Task: estimate the PBE result for silicon(IV) oxide (SiO2) (Imma, No. 74) (+1.6% biaxial strain in the (100) plane).
Answer: volume 19.4 Å³/atom
In experiments on unstrained SiO2 (P3221), the volume is 12.56 Å³/atom (diffraction).

Task: estimate the PBE result for tin ditelluride (SnTe2) (Fd-3m, No. 227).
Answer: volume 33.8 Å³/atom

Task: estimate the PBEsol result for InGaAlSb3 (P3m1, No. 156).
Answer: volume 30.8 Å³/atom

Q: What does r2SCAN give for In4BrClI2 (Cm, No. 8) (at 1.5 GPa)?
A: The volume is 32.2 Å³/atom.

Q: What does PBEsol give for Pb5Sb (R32, No. 155)?
A: The volume is 29.1 Å³/atom.

Task: estimate the SevenNet-0+D3(BJ) (machine-learned potential) result for fluorite hafnium dioxide.
Answer: volume 10.7 Å³/atom
When it is measured, the volume is 11.15 Å³/atom (diffraction).

Q: What does PBEsol give for niobium monoarsenide (NbAs) (I4_1md, No. 109)?
A: The volume is 17.2 Å³/atom.
As measured, it has a volume of 17.39 Å³/atom (diffraction).

Task: estimate the GFN1-xTB (tight binding) result for In3GaP4 (R3m) (-0.8% biaxial strain in the (0001) plane).
Answer: volume 25.1 Å³/atom

Task: estimate the PBEsol result for Zr2N2O (Pnma, No. 62).
Answer: volume 11.1 Å³/atom

Q: What does PBEsol give for BiSi2NbO8 (I-4m2) (+1.5% uniaxial strain along [001])?
A: The volume is 11.8 Å³/atom.

Q: What does rev-vdW-DF2 give for W4S3Se5 (P3m1, No. 156)?
A: The volume is 19.6 Å³/atom.

Q: What does PBE give for Li4TiO4 (Cmcm)?
A: The volume is 10.2 Å³/atom.